First-principles data

Compound, Space group, System, Method, Remark, Result, measured
hexagonal chromium nitride, P63mc, -, DFT (r2SCAN), -, V/N 8.1 A^3/atom, CrN (Fm-3m): volume 8.92 Å³/atom (diffraction)
hexagonal lanthana, P-3m1, -0.75% uniaxial strain along [1-100], DFT (PBEsol), -, "lowest optical phonon frequency at Γ (imaginary shown as negative) 103.4 cm^-1; average electronic part of the relative permittivity 4.885; n_avg (long-wavelength limit, mean over directions) 2.210", "unstrained La2O3 (P-3m1): electronic permittivity 4 (refractive index squared), refractive index 2.03 (at 589 nm, only one index listed)"
K2GaO2F, P-3m1, -, DFT-LDA, -, calculated electronic band gap 3.18 eV, -
RuWCN, Amm2, -, DFT (PBEsol), -, lowest optical phonon frequency at Γ (imaginary shown as negative) -81.42 cm^-1, -
trigonal B5Al3P5As3, P3m1, -, DFT (PBEsol), -, B_0 112 GPa, -
orthorhombic Ca2IrPtN2, Pmmm, -, DFT (r2SCAN), -, V/N 16.7 A^3/atom, -
trigonal SrLaAg2P2, P-3m1, -, rSCAN, -, V/N 23.0 A^3/atom, -
triclinic CuC2N2O2, P-1, -, r2SCAN+D3(BJ), not the ground state, magnetic moment 0.14 μB per atom, -